Calculated properties

Calculations on Ga4AsP3 (#215) (+1.2% uniaxial strain along [110]) with HSE06@PBE yield a theoretical band-gap energy of 1.84 eV. In the lab, GaP0.75As0.25 (alloy, F-43m) shows a band gap of 2.12 eV (300 K, indirect, single-crystal epitaxial film, optical measurement).

Calculations on the nickel silicide NiSi (#194) with PET-OMat-S (machine-learned potential) yield a volume per atom of 15.3 A^3/atom. Experimentally, NiSi (Pnma) has a volume of 12.15 Å³/atom (diffraction).

With DFT-LDA, we obtain for Ge3Si3N8 (Imm2) a volume per atom of 8.9 A^3/atom.

With PBE+D3, we obtain for In3GaO6 (R3) (+1.2% shear strain between [0001] and [11-20]) a theoretical lowest direct bandgap of 1.192 eV.